We ran r²SCAN on Sr2ZrTiO6 (space group P4/mmm) and found that its enthalpy of formation is -3.52 eV/atom.

When triclinic FeTeCl₇ (space group P1, #1) is calculated with rev-vdW-DF2, the maximum spin magnetic moment on a single atom is 3.682 μ_B.

When triclinic C₇H₅NS₅ (space group P1̄, #2) (-1.5% strain applied along the [100] axis) is calculated with r²SCAN+D3(BJ), the energy relative to the unstrained structure is 0.498 meV/atom and the σ_uniaxial (tensile > 0) is -0.793 GPa.

We ran evGW0@PBEsol on monoclinic Mg₃SnSi₂O₈ (space group C2/m, #12) ((100) in-plane biaxial strain of +2%, no out-of-plane cell relaxation) and found that its computed bandgap energy is 4.03 eV.

We ran r²SCAN on Sc2Cr2CSi2 (space group C2/m) (+2% uniaxial strain along [001]) and found that its computed bandgap energy is 0.00 eV.

We ran GGA-PBEsol on tetragonal TaRu₄Al₃ (space group P4/mmm, #123) and found that its K0 is 238 GPa.

When Zn2As2O7 (space group P-1) is calculated with r²SCAN, the volumetric mass density is 4.934 g/cm^3, the average nearest-neighbor distance is 1.742 Å, the unit-cell parameter a is 4.831 Å, the unit-cell parameter b is 5.490 Å, the c-axis length is 10.62 Å and the average distance from the Zn site to the atoms in its nearest-neighbour shell is 2.086 Å.

We ran LDA on cubic TiTaW₄ (space group F4̄3m, #216) and found that its computed bandgap energy is 0.00 eV.

We ran r²SCAN on orthorhombic PdCuAuIn (space group Pmmm, #47) (at 1.5 GPa) and found that its distance from palladium to the furthest atom in its first coordination sphere is 2.875 Å and its dilatation ΔV/V is -1.028 %.

We ran vdW-DF-C09 on tetragonal Mg₄LaIn₃ (space group P4/mmm, #123) and found that its DOS near EF (about ±0.2 eV) is 0.381 states/eV per atom.

We ran r²SCAN on tetragonal ordered Sr₂Ir₂GaSi₀.₅Ge₀.₅ (space group I4mm, #107) (-1.2% strain applied along the [100] axis) and found that its c-axis length is 15.43 Å, its volumetric mass density is 8.090 g/cm^3, its average nearest-neighbor distance is 2.684 Å, its d_min(Si–first shell) is 2.384 Å, its distance from silicon to the furthest atom in its first coordination sphere is 2.384 Å and its mean transverse normal strain is 0.443 %.

We ran GGA-PBEsol on monoclinic Pd₅S₅O₃ (space group Cm, #8) and found that its DOS near EF (about ±0.4 eV) is 0.439 states/eV per atom.

When orthorhombic VIrRhCo (space group Pmmm, #47) is calculated with GGA-PBEsol, the DOS near EF (about ±0.2 eV) is 0.615 states/eV per atom, the Fermi-surface average of vF is 4.121 10⁵ m/s, the Voigt–Reuss–Hill shear modulus is 187.6 GPa, the VRH-averaged elastic modulus E is 466.8 GPa, the νH is 0.244 and the isotropic aggregate VP is 6.419 km/s.

We ran HISS on monoclinic NbTa₂W₈ (space group C2/m, #12) and found that its volume per atom is 16.2 A^3/atom.

When tetragonal NaAlSe₂ (space group I4̄2d, #122) is calculated with GGA-PBEsol, the harmonic average of the effective mass of holes over crystal directions is 0.549 m0, the single-crystal elastic constant C11 is 66.48 GPa, the single-crystal elastic constant C12 is 24.83 GPa, the single-crystal elastic constant C13 is 26.33 GPa and the single-crystal elastic constant C33 is 23.97 GPa.

We ran MS-PBEl on tetragonal manganese aluminum (space group P4/mmm, #123) and found that its DOS near EF (about ±0.2 eV) is 0.505 states/eV per atom, its Fermi-surface average of vF is 5.074 10⁵ m/s, its DOS spin polarization near EF is -41.98 % and its maximum spin magnetic moment on a single atom is 2.591 μ_B. In the lab, MnAl (τ, P4/mmm) shows an ordered moment of 1.94 μB (for Mn).

We ran GAM on C6Cl2N2S4 (space group P21/c) and found that its electron band mass is 1.61 m0.

When VMo5N3 (space group P3m1) is calculated with GGA-PBEsol, the K0 is 316 GPa.

We ran PET-MAD-S 1.6+D3(BJ) (machine-learned potential) on cinnabar-type mercury selenide (at 2 GPa) (remark: without LO-TO splitting) and found that its highest phonon wavenumber at q = 0 (without LO–TO splitting) is 227 cm⁻¹. Measurements on HgSe (F-43m) at ambient pressure find a highest zone-centre phonon of 133 cm⁻¹ (90 K, Raman scattering).

We ran HSE06 on orthorhombic CuAgGa₄As₂Te₄ (space group C222, #21) (at 4 GPa) and found that its distance from gallium to the furthest atom in its first coordination sphere is 2.593 Å and its dilatation ΔV/V is -6.029 %.

We ran HSE06 on monoclinic Pt₄CuAl₃ (space group P2/m, #10) and found that its min. optical phonon freq. at Γ (imag. as negative) is -50.45 cm⁻¹.

When CoPtRu6Si8 (space group Pm) is calculated with GGA-PBEsol, the computed bandgap energy is 0.00 eV.

We ran PBE+U on trigonal Ba₂FeIrO₆ (space group P3̄m1, #164) and found that its volume per atom is 13.8 A^3/atom.

When tetragonal SrPbW₂O₈ (space group I4̄, #82) (keeping the BaSrW₂O₈ lattice) is calculated with GGA-PBEsol, the electron band mass is 1.32 m0.